When InB3N4 in P-43m, cubic is calculated with GFN1-xTB (tight binding) (remark: without LO-TO splitting), the highest Γ-point phonon frequency is 892 cm^-1.
When beta-NaN3 (+1% strain applied along the [0001] axis) is calculated with PBEsol, the m_e* is 1.48 m_0.
We ran WC on TiRu2Cu in P4/mmm, tetragonal and found that its calculated bandgap is 0.00 eV.
When RuMo in R-3m (on the lattice of RuNi) is calculated with PBEsol, the bulk resistivity × MFP, basal plane is 3.311 10⁻¹⁶ Ω m² and the ρ_0λ along c is 5.047 10⁻¹⁶ Ω m².
When LuRu2Sn in Fm-3m, cubic is calculated with r2SCAN, the mean atomic volume is 17.2 Å^3/atom.
We ran PBE on Ga in Cmce (-1% uniaxial strain along [100]) and found that its N(E) within ~0.2 eV of E_F is 0.203 states/eV per atom, its mean carrier speed at the Fermi energy is 7.946 10⁵ m/s and its σ (uniaxial, tension positive) is -0.446 GPa.
Experimentally, AlAs (F-43m) has a volume of 22.67 Å³/atom (diffraction). When zinc blende AlAs is calculated with PBEsol, the mean atomic volume is 22.9 Å^3/atom.
When Mo in Im-3m, cubic (under +1.5% shear between [110] and [001]) is calculated with SevenNet-l3i5 (machine-learned potential), the E_strained − E_unstrained is 0.180 meV/atom and the shear stress is 0.246 GPa.
We ran PBE on Ti2TaC3 in P-3m1 and found that its N(E) within ~0.2 eV of E_F is 0.250 states/eV per atom.
As measured, unstrained PbSe (Fm-3m) has a volume of 28.45 Å³/atom (120 K, diffraction). When clausthalite (PbSe) (+4.5% strain applied along the [001] axis) is calculated with SCAN, the mean atomic volume is 30.1 Å^3/atom.
When ScInGaN3 in P3m1 is calculated with HSE06, the calculated E_g^dir is 3.012 eV.
We ran PBEsol on breithauptite (NiSb) (-3% strain applied along the [0001] axis) (remark: without LO-TO splitting) and found that its highest Γ-point phonon frequency is 299 cm^-1.
Measurements on unstrained ZnSe (F-43m) find a volume of 22.55 Å³/atom (diffraction). We ran PBEsol on zinc blende ZnSe (+0.75% biaxial strain parallel to (001)) and found that its mean atomic volume is 22.5 Å^3/atom.
When Ca2AsCl in R-3m is calculated with PBEsol+D3, the min. optical phonon freq. at Γ (imag. as negative) is 106.6 cm^-1.
When AgCuPt in F-43m, cubic is calculated with PET-OMat-S (machine-learned potential), the mean atomic volume is 17.1 Å^3/atom.
When ordered Ga0.5Sc0.5N in R3m, rhombohedral is calculated with PBEsol, the mass per unit volume is 4.618 g/cm³, the average nearest-neighbour interatomic distance is 1.988 angstrom, the a is 3.305 angstrom, the lattice constant c is 16.27 angstrom and the average distance from the Sc site to its 4 nearest neighbors is 2.062 angstrom.
We ran WC on ceria (CeO2) in Fm-3m (+0.75% biaxial strain in the (001) plane) and found that its E_strained − E_unstrained is 1.690 meV/atom and its mean biaxial stress (tension positive) is 2.932 GPa.
As measured, unstrained BP (F-43m) has a volume of 11.77 Å³/atom (diffraction). When zinc-blende BP in F-43m (+1.5% biaxial strain in the (001) plane) is calculated with PET-OMat-S (machine-learned potential), the mean atomic volume is 12.0 Å^3/atom.
Experimentally, unstrained CuAlO2 (R-3m) has a volume of 10.04 Å³/atom (diffraction). We ran PBEsol on delafossite CuAlO2 in R-3m, rhombohedral (-0.75% strain applied along the [11-20] axis) and found that its mean atomic volume is 9.9 Å^3/atom.
When KHF2 (I4/mcm) is measured, a = 5.681, c = 6.824 Å (tetragonal) and the density is 2.37 g/cm³ (α, relative density). When alpha-KHF2 in I4/mcm is calculated with PBEsol, the a is 5.616 angstrom, the lattice constant c is 6.733 angstrom, the mass per unit volume is 2.443 g/cm³, the average nearest-neighbour interatomic distance is 1.544 angstrom, the shortest K nearest-neighbour distance is 2.735 angstrom and the maximum first-shell bond length around potassium is 2.735 angstrom.
When ZrTa2C3 in P-3m1, trigonal is calculated with PBEsol, the N(E) within ~0.2 eV of E_F is 0.288 states/eV per atom.
When cubic SrF2 in Fm-3m, cubic is calculated with WC, the calculated E_g^dir is 7.072 eV.
We ran PBEsol on antifluorite Na2Se in Fm-3m (at 2 GPa) and found that its m_e* is 0.23 m_0.
We ran PBEsol on TaWSi4 in P4/mmm, tetragonal and found that its mean atomic volume is 13.8 Å^3/atom.